Computed values

With PBEsol, we obtain for InScGaAlO6 in #146 a lattice constant a of 5.127 Å, a lattice constant c of 13.95 Å, a density of 5.527 g/cm³, a mean distance to the nearest neighbour of 1.953 Å, a shortest distance from Ga to its first shell of neighbours of 1.955 Å and a longest distance from Ga to its first shell of neighbours of 2.073 Å.

Calculations on ordered Hf0.25Zr0.75O2 in #25 (ε_biax = +1% in the (100) plane) with PBEsol yield a lattice constant a of 3.551 Å, a lattice constant b of 7.227 Å, a lattice constant c of 5.216 Å, a density of 7.197 g/cm³, a mean distance to the nearest neighbour of 2.066 Å and a shortest distance from Zr to its first shell of neighbours of 2.065 Å.

Calculations on the indium gallium nitride In5GaN6 in #157 (+2% axial strain in the [1-100] direction) with LDA yield a lattice constant a of 6.050 Å, a lattice constant c of 5.551 Å, a density of 6.967 g/cm³, a mean distance to the nearest neighbour of 2.054 Å, a shortest distance from In to its first shell of neighbours of 2.123 Å and a longest distance from In to its first shell of neighbours of 2.176 Å.

Calculations on the Ti-W compound TiW2 in #164 with PBEsol yield a lattice constant a of 4.439 Å, a lattice constant c of 2.744 Å, a density of 14.74 g/cm³ and a mean distance to the nearest neighbour of 2.709 Å.

Calculations on ordered Sn0.5Ge0.5C7 in #115 (ε_biax = +0.5% in the (001) plane) with PBE yield a lattice constant a of 5.605 Å, a lattice constant c of 3.939 Å, a density of 4.825 g/cm³, a mean distance to the nearest neighbour of 1.676 Å, a shortest distance from Sn to its first shell of neighbours of 1.951 Å and a longest distance from Sn to its first shell of neighbours of 1.951 Å.

Calculations on the Co-Pd compound Co5Pd3 in #12 (-3% axial strain in the [010] direction) with PBEsol yield a lattice constant a of 8.520 Å, a lattice constant b of 2.526 Å, a lattice constant c of 9.057 Å, a density of 10.62 g/cm³, a mean distance to the nearest neighbour of 2.492 Å and a shortest distance from Pd to its first shell of neighbours of 2.513 Å.

Calculations on the rubidium gold selenide RbAuSe in #63 with PBEsol yield a lattice constant a of 6.762 Å, a lattice constant b of 8.361 Å, a lattice constant c of 6.788 Å, a density of 6.255 g/cm³, a mean distance to the nearest neighbour of 2.760 Å and a shortest distance from Rb to its first shell of neighbours of 3.434 Å. Experimentally, it has a = 6.782, b = 8.332, c = 6.744 Å (diffraction, on the paper's own axes).

With PBE, we obtain for the Er-Fe-Mn-Sn compound ErFe3Mn3Sn6 in #183 a lattice constant a of 5.437 Å and a lattice constant c of 8.968 Å.

Calculations on the V-Pt-In compound VPtIn in #38 with PBE yield a lattice constant a of 2.939 Å, a lattice constant b of 13.50 Å and a lattice constant c of 7.784 Å.

With PBEsol, we obtain for the gold chromium gallium oxide AuCr2GaO4 in #12 (ε_biax = +2% in the (001) plane) (remark: not the ground state) a lattice constant a of 12.88 Å, a lattice constant b of 2.986 Å, a lattice constant c of 4.920 Å, a density of 7.710 g/cm³, a mean distance to the nearest neighbour of 2.002 Å and a shortest distance from O to its first shell of neighbours of 1.941 Å.

Calculations on the tungsten vanadium oxide WVO4 in #10 with PBE yield a lattice constant a of 4.758 Å, a lattice constant b of 2.856 Å, a lattice constant c of 4.769 Å, a density of 7.659 g/cm³, a mean distance to the nearest neighbour of 1.967 Å and a β of the conventional cell of 91.86 °.

Calculations on GeO2 in #56 (ε_biax = +3% in the (001) plane) with r²SCAN yield a lattice constant a of 5.121 Å, a lattice constant b of 9.036 Å, a lattice constant c of 8.478 Å, a density of 3.543 g/cm³, a mean distance to the nearest neighbour of 1.738 Å and a shortest distance from Ge to its first shell of neighbours of 1.726 Å. In the lab, unstrained GeO2 (amorphous) shows a density of 3.64 g/cm³.

Calculations on the hafnium niobium aluminum carbide Hf3Nb3Al2C4 in #164 (-0.75% axial strain in the [0001] direction) with PBE yield a lattice constant a of 3.219 Å, a lattice constant c of 19.23 Å, a density of 8.814 g/cm³, a mean distance to the nearest neighbour of 2.333 Å, a shortest distance from Nb to its first shell of neighbours of 2.185 Å and a longest distance from Nb to its first shell of neighbours of 2.272 Å.

Calculations on ZrTi3Si3Ge in #6 with PBEsol yield a lattice constant a of 5.082 Å, a lattice constant b of 3.685 Å, a lattice constant c of 6.636 Å, a density of 5.234 g/cm³, a mean distance to the nearest neighbour of 2.521 Å and a β of the conventional cell of 90.66 °.

With PBE, we obtain for the V-Pd-Ga compound V6Pd7Ga16 in #225 a lattice constant a of 12.27 Å.

Calculations on the barium manganese arsenide BaMn2As2 in #139 (ε_biax = +2% in the (110) plane) with PBEsol yield a lattice constant a of 4.021 Å, a lattice constant c of 13.28 Å, a density of 6.144 g/cm³, a mean distance to the nearest neighbour of 2.645 Å, a shortest distance from As to its first shell of neighbours of 2.461 Å and a longest distance from As to its first shell of neighbours of 2.461 Å. In experiments on unstrained BaMn2As2 (tetragonal ThCr2Si2-type, I4/mmm), a = 4.168, c = 13.468 Å (300 K, neutron powder diffraction).

With rVV10, we obtain for the chromium niobium sulfide CrNbS4 in #187 (remark: doubtful) a lattice constant a of 3.241 Å, a lattice constant c of 12.14 Å, a density of 4.109 g/cm³, a mean distance to the nearest neighbour of 2.417 Å, a shortest distance from Nb to its first shell of neighbours of 2.475 Å and a longest distance from Nb to its first shell of neighbours of 2.475 Å.

Calculations on the rubidium iron zinc fluoride Rb2Fe3ZnF12 in #12 with PBE+U yield a lattice constant a of 12.78 Å, a lattice constant b of 7.475 Å, a lattice constant c of 7.463 Å and a β of the conventional cell of 124.5 °.

With PBE, we obtain for TiMoC2 in R-3m (at 9 GPa) a lattice constant a of 3.030 Å, a lattice constant c of 14.99 Å, a density of 7.016 g/cm³, a mean distance to the nearest neighbour of 2.144 Å and a mean distance from the Ti site to its 6 nearest neighbours of 2.139 Å.

With PBEsol, we obtain for LiNO3 in #167 (+0.5% axial strain in the [11-20] direction) a lattice constant a of 4.690 Å, a lattice constant c of 14.88 Å, a density of 2.417 g/cm³, a mean distance to the nearest neighbour of 1.434 Å, a shortest distance from Li to its first shell of neighbours of 2.129 Å and a longest distance from Li to its first shell of neighbours of 2.141 Å. In the lab, unstrained LiNO3 (R-3c) shows a = 4.692, c = 15.22 Å. In the lab, unstrained LiNO3 (hexagonal, R-3c) shows a density of 2.38 g/cm³.

Calculations on the Mg-Ag compound MgAg2 in #63 (external pressure of 8 GPa) with PBEsol yield a lattice constant a of 8.581 Å, a lattice constant b of 4.806 Å, a lattice constant c of 4.645 Å, a density of 8.323 g/cm³, a mean distance to the nearest neighbour of 2.752 Å and a shortest distance from Mg to its first shell of neighbours of 2.752 Å.

Calculations on Co2Pd3As in C2/m with PBE yield a lattice constant a of 5.305 Å, a lattice constant b of 7.553 Å, a lattice constant c of 8.498 Å and a β of the conventional cell of 98.50 °.

Calculations on the titanium vanadium oxide TiVO4 in #119 (ε_biax = +1.2% in the (001) plane) with PBE yield a lattice constant a of 3.817 Å, a lattice constant c of 9.404 Å, a density of 3.947 g/cm³, a mean distance to the nearest neighbour of 1.942 Å, a shortest distance from O to its first shell of neighbours of 1.939 Å and a longest distance from O to its first shell of neighbours of 2.009 Å.

Calculations on the Cu-Co compound Cu5Co3 in #187 with PBE yield a lattice constant a of 4.049 Å, a lattice constant c of 7.115 Å, a density of 8.130 g/cm³ and a mean distance to the nearest neighbour of 2.320 Å.